First-principles data

When HfS6Se2Sn3 (C2, monoclinic) is calculated with PBEsol, the mean distance between the hafnium site and the 6 closest atoms is 2.597 Å. When CoFe3MnNi (P4mm, tetragonal) ((001) biaxial strain, ε = -0.8%) is calculated with MEAM (force field), the strain energy is 0.559 meV per atom and the mean biaxial stress (tension positive) is -0.943 GPa. We ran r²SCANh on CdGaSbS (R3m) (+3% biaxial strain in the (11-20) plane) and found that its theoretical band gap is 0.52 eV. When Ag3P11 (Cm) (+1% biaxial strain in the (100) plane) is calculated with PET-OMat-S (machine-learned potential), the mean atomic volume is 21.1 Å³ per atom. When unstrained Ag3P11 (Cm) is measured, the volume is 20.31 Å³/atom (diffraction). We ran SevenNet-0 (machine-learned potential) on Be3Cd3S2Se4 (P3m1, trigonal) and found that its softest optical mode frequency at q = 0 (negative if unstable) is 25.50 1/cm. We ran PBEsol on Ba3Al3CdAu4 (Cm) and found that its mass per unit volume is 8.674 g/cm³, its ⟨d_NN⟩ is 2.872 Å, its unit cell dimension a is 17.07 Å, its b-axis length is 4.510 Å, its unit-cell edge length c is 7.783 Å and its β (conventional cell) is 117.1 deg. When C16H22Br6F2N2Si (P-1, triclinic) is calculated with LDA, the softest optical mode frequency at q = 0 (negative if unstable) is 27.08 1/cm, the mean high-frequency relative permittivity is 3.302 and the long-wavelength index of refraction (isotropic average) is 1.817. When TaTi2 (Cmmm) is calculated with PBEsol, the mean density of states in a window of roughly ±0.2 eV centred on E_F is 1.963 states/eV per atom. When MnRhNiZn (Pmmm) is calculated with HSE06, the magnetic moment is 1.23 μ_B/atom. When BrClFGeH3 (Pnma, orthorhombic) is calculated with r²SCAN+rVV10, the average electron effective mass is 2.52 m0. We ran PBEsol on MoRu2Al6 (Fmmm) (+1% biaxial strain in the (001) plane, other dimensions held) and found that its mean density of states in a window of roughly ±0.2 eV centred on E_F is 0.713 states/eV per atom, its strain energy is 3.206 meV per atom and its mean biaxial stress (tension positive) is 3.548 GPa. When Al5As3Ga2P4 (R3m, rhombohedral) ((10-10) biaxial strain, ε = +1%) is calculated with PBEsol, the average electron effective mass is 0.34 m0. We ran r2SCAN on ordered Ta0.25Nb0.75AsSe (C2, monoclinic) and found that its mean atomic volume is 19.0 Å³ per atom. When HgInPTe (R3m, rhombohedral) is calculated with r²SCAN+D3(BJ), the mean density of states in a window of roughly ±0.2 eV centred on E_F is 0.026 states/eV per atom. When ZrWCoSi2 (I-4m2) (+3% biaxial strain in the (001) plane, other dimensions held) is calculated with PBEsol+DMFT, the theoretical band gap is 0.00 eV. We ran r2SCAN on Al2As3In3N2 (R3m, rhombohedral) ((0001) biaxial strain, ε = +2.4%) and found that its mean density of states in a window of roughly ±0.2 eV centred on E_F is 0.065 states/eV per atom, its strain energy is 11.36 meV per atom and its mean biaxial stress (tension positive) is 3.645 GPa. When CoF6NaRh (P312, trigonal) (same cell size and shape as AgCoRhF6) is calculated with r2SCAN, the maximum local spin moment is 2.762 μ_B and the median of the optical transition energies is 7.948 eV. We ran AM05 on BaHf2O7Zr (C2, monoclinic) (remark: doubtful: it includes the strain energy of another functional's geometry) and found that its ΔE_f is -3.37 eV/atom. When Ni2SeTeY7 (Imm2, orthorhombic) (+1% strain applied along the [001] axis) is calculated with r2SCAN, the strain energy is 0.570 meV per atom and the σ (uniaxial, tension positive) is 0.670 GPa. When MgHg3S4 (R3m) (on the lattice of MgCd3S4) is calculated with HSE06, the ⟨d_NN⟩ is 2.510 Å and the mean distance between the mercury site and the 4 closest atoms is 2.546 Å. When BaCl4Sn (P4/mmm, tetragonal) is calculated with LDA, the ΔE_f is -2.23 eV/atom. When Ca2Cu2O2S2Zn (I4/mmm, tetragonal) ((100) biaxial strain, ε = +1.5%) is calculated with SevenNet-l3i5+D3(BJ) (machine-learned potential), the strain energy is 3.275 meV per atom and the mean biaxial stress (tension positive) is 2.399 GPa. We ran r2SCAN on ScCr2Ge2 (I4/mmm) (-1.5% biaxial strain in the (001) plane, other dimensions held) and found that its magnetic moment is 0.00 μ_B/atom. When HfMoN6Zr4 (Pm, monoclinic) (ε = +2.4% along [001], all other strain components zero) is calculated with HISS+SOC, the theoretical band gap is 0.00 eV.